DFT results

* Cu2O4W [P-1]: r2SCAN shear modulus 25 GPa, Young's modulus 66 GPa
* LiNi4O5 [C2/m], (3 1 -2) face: r2SCAN (remark: on (31−2), next to Ni and O) barrier to splitting gaseous H2 in r2SCAN 0.471 eV, barrier to splitting adsorbed H2 in r2SCAN 0.60 eV, transition-state energy for splitting H2 in r2SCAN 0.47 eV, energy of H2's fragments side by side in r2SCAN -0.56 eV
* Ag5Au3S4 [P1], (0 0 1) face: r2SCAN surface energy 0.16 J/m²
* NTaTi [Cmmm], (1 3 0) face: r2SCAN surface energy 2.56 J/m²
* GeSe2 [Fdd2], interstitial H: the study of a defect in HSE06 (with r2SCAN's lattice and size correction) defect's donor level by HSE06, below the conduction-band bottom 0.84 eV, defect's acceptor level by HSE06, above the valence-band top 1.71 eV, defect's deepest level by HSE06, from the nearer band edge 0.84 eV, formation energy of interstitial H⁺ at the valence-band top, from H2 gas, by HSE06 0.00 eV
* BeO3Zn2 [Cc]: r2SCAN+rVV10 formation energy -2.07 eV per atom
* F4GdNa [P1]: r2SCAN formation energy -3.96 eV per atom [lab value: F4GdNa (alloy, P-6): formation enthalpy -2306 kJ/mol (298 K, oxide melt solution calorimetry)]
* As3Ga5Te3 [Pc]: r2SCAN+rVV10 shear modulus 33 GPa, Young's modulus 82 GPa
* As3CuGe2 [Cc]: r2SCAN formation energy -0.06 eV per atom
* As25Ga27N2 [P1]: r2SCAN shear modulus 49 GPa, Young's modulus 121 GPa
* HfNbC2 [R-3m], (10-14) surface, sites: 1: RPA, on RPBE's structures adsorption energy of H in the RPA 0.04 eV
* Cs2O3Zr [Cmcm]: r2SCAN depth of the self-trapped hole's level 2.13 eV, hole self-trapping energy 0.74 eV, depth of the level of a hole self-trapped on O 2.13 eV